Simulation summary

PdRb2F6 (space group Fm-3m, cubic), ε_biax = -3% in the (001) plane, all other strains zero by PBEsol -> min. optical phonon freq. at Γ (imag. as negative) 72.61 cm⁻¹, mean clamped-ion dielectric constant 2.436, direction-averaged n(0) 1.561, n_e − n_o 0.000
HfZrS4, sheet by HSE06 -> calculated direct gap E_g,dir 1.962 eV
MoSeS (space group C2/m, monoclinic), biaxial ε_∥ = +1%, (100) plane by LDA -> calculated E_gap 0.7 eV; vs lab value: MoSeS (P3m1): optical gap 1.78 eV (film, 1 layer, 0 K, photoluminescence of the neutral exciton)
SnIn3 (space group Cmmm, orthorhombic), biaxial ε_∥ = -1.5%, (010) plane by PET-OMAD-S (machine-learned potential) (remark: doubtful: it relaxed to a cell whose proportions differ from the given one's by over 8%) -> min. optical phonon freq. at Γ (imag. as negative) -30.51 cm⁻¹
rock-salt HgTe (space group Fm-3m) by MACE-MPA-0 (machine-learned potential) -> volume 29 A^3/atom; vs lab value: HgTe (F-43m): volume 33.70 Å³/atom (diffraction)
ordered Cd0.5Zn0.5Te (space group P3m1, trigonal), uniaxial [11-20] strain of -1.5% by bond-order (force field) -> energy relative to the unstrained structure 0.671 meV atom⁻¹, σ_uniaxial (tensile > 0) -0.532 GPa
SnLi2N2 (space group P-3m1, trigonal), under +1.12% shear between [0001] and [1-100] by PBEsol -> mean nearest-neighbour (NN) spacing 2.088 Å, smallest first-neighbour distance of tin 2.245 Å, longest Sn–neighbour distance in the first coordination sphere 2.257 Å
MoWN3F3 (space group Cm, monoclinic), biaxial ε_∥ = -2.4%, (100) plane by PBEsol -> electronic DOS in a window of about ±0.2 eV centered on the Fermi energy 0.389 states/eV per atom, energy relative to the unstrained structure 17.26 meV atom⁻¹, average in-plane stress (tensile positive) -7.354 GPa
SnP3 (space group R-3m, rhombohedral), uniaxially strained by +4.5% along [0001], zero transverse strain by PBE -> electronic DOS in a window of about ±0.2 eV centered on the Fermi energy 0.236 states/eV per atom, energy relative to the unstrained structure 5.553 meV atom⁻¹, σ_uniaxial (tensile > 0) 1.623 GPa
Ag6AsPS6 (space group R3, rhombohedral), uniaxial [0001] strain of +2.4% by r²SCAN -> hole effective mass (harmonic mean over directions) 0.578 m0
K2Se (space group Fm-3m, cubic), in the K2Te lattice by revPBE -> calculated direct gap E_g,dir 1.925 eV
Ba2ScTaO6 (space group P4/mmm), +1.5% uniaxial strain along [100], other dimensions held by PBEsol -> min. optical phonon freq. at Γ (imag. as negative) -140.1 cm⁻¹